Relaxed structures from a DFT study of GaAs (F-43m) with Ca on 3.12% of the Ga sites (6.9×10²⁰ cm⁻³); periodic array of neutral dopants, at the undoped r2SCAN lattice

They can include metastable forms, forms that only their symmetry keeps from distorting, and reference structures, such as a clean host or a free molecule. Many lattices were held, and may come from another functional.

A doped cell (32 As, 1 Ca and 31 Ga atoms), relaxed in r2SCAN on the undoped crystal's lattice:
64
Lattice="11.336 0 0 0 11.336 0 0 0 11.336" pbc="T T T"
Ga 5.669 -0.001 -0.001
Ga 2.868 2.87 0.023
Ga 0 5.667 0
Ga 5.673 5.661 0.003
Ga 8.466 8.467 0.023
As 7.089 1.417 1.416
As 9.918 4.246 1.416
As 4.278 4.277 1.425
As 1.415 7.09 1.416
As 7.058 7.057 1.424
As 4.245 9.921 1.416
As 1.565 1.57 1.569
As 9.766 9.77 1.57
Ga 5.671 2.831 2.832
Ga 2.83 5.672 2.831
Ga 8.504 5.664 2.832
Ga 5.663 8.505 2.83
Ga 2.868 0.024 2.87
Ga 0.018 2.869 2.869
Ga 11.312 8.467 2.87
Ga 8.466 11.317 2.869
As 9.918 1.416 4.247
As 4.249 7.086 4.249
As 1.416 9.919 4.245
As 4.279 1.424 4.279
As 7.086 4.25 4.251
As 1.425 4.276 4.276
As 9.911 7.056 4.278
As 7.059 9.91 4.275
Ga 0 -0.001 5.667
Ga 5.674 0.001 5.663
Ga 2.83 2.83 5.672
Ga 8.504 2.831 5.665
Ga 5.667 5.668 5.668
Ga 11.334 5.661 5.663
Ga 2.831 8.505 5.663
Ga 8.505 8.505 5.672
As 1.414 1.416 7.09
As 7.058 1.424 7.058
As 4.25 4.248 7.085
As 9.912 4.277 7.059
As 1.424 7.049 7.05
As 7.086 7.086 7.086
As 4.285 9.912 7.05
As 9.919 9.921 7.09
Ga 8.467 0.024 8.469
Ga 5.663 2.831 8.506
Ga 11.312 2.868 8.469
Ga 2.831 5.662 8.505
Ga 8.505 5.672 8.505
Ga 0.017 8.457 8.455
Ga 5.672 8.505 8.505
Ga 2.879 11.319 8.457
As 1.605 9.731 9.731
As 9.772 1.564 9.775
As 4.245 1.417 9.921
As 1.416 4.245 9.919
As 7.06 4.276 9.912
As 4.286 7.049 9.912
As 9.92 7.09 9.921
As 7.091 9.919 9.919
Ga 8.468 2.868 11.315
Ga 2.88 8.455 11.318
Ca 0.033 11.301 11.312

A doped cell (32 As, 1 Ca and 31 Ga atoms), relaxed in r2SCAN on the undoped crystal's lattice:
64
Lattice="11.336 0 0 0 11.336 0 0 0 11.336" pbc="T T T"
Ca 0 0 0
Ga 5.668 0 0
Ga 2.871 2.871 0.021
Ga 0 5.668 0
Ga 5.668 5.668 0
Ga 8.465 8.465 0.021
As 7.089 1.417 1.417
As 9.919 4.247 1.417
As 4.279 4.279 1.423
As 1.417 7.089 1.417
As 7.057 7.057 1.423
As 4.247 9.919 1.417
As 1.576 1.576 1.576
As 9.76 9.76 1.576
Ga 5.672 2.831 2.831
Ga 2.831 5.672 2.831
Ga 8.505 5.664 2.831
Ga 5.664 8.505 2.831
Ga 2.871 0.021 2.871
Ga 0.021 2.871 2.871
Ga 11.315 8.465 2.871
Ga 8.465 11.315 2.871
As 9.919 1.417 4.247
As 7.086 4.25 4.25
As 4.25 7.086 4.25
As 1.417 9.919 4.247
As 4.279 1.423 4.279
As 1.423 4.279 4.279
As 9.913 7.057 4.279
As 7.057 9.913 4.279
Ga 0 0 5.668
Ga 5.668 0 5.668
Ga 2.831 2.831 5.672
Ga 8.505 2.831 5.664
Ga 0 5.668 5.668
Ga 5.668 5.668 5.668
Ga 2.831 8.505 5.664
Ga 8.505 8.505 5.672
As 1.417 1.417 7.089
As 7.057 1.423 7.057
As 4.25 4.25 7.086
As 9.913 4.279 7.057
As 1.423 7.057 7.057
As 7.086 7.086 7.086
As 4.279 9.913 7.057
As 9.919 9.919 7.089
Ga 8.465 0.021 8.465
Ga 5.664 2.831 8.505
Ga 11.315 2.871 8.465
Ga 2.831 5.664 8.505
Ga 8.505 5.672 8.505
Ga 0.021 8.465 8.465
Ga 5.672 8.505 8.505
Ga 2.871 11.315 8.465
As 9.76 1.576 9.76
As 1.576 9.76 9.76
As 4.247 1.417 9.919
As 1.417 4.247 9.919
As 7.057 4.279 9.913
As 4.279 7.057 9.913
As 9.919 7.089 9.919
As 7.089 9.919 9.919
Ga 8.465 2.871 11.315
Ga 2.871 8.465 11.315
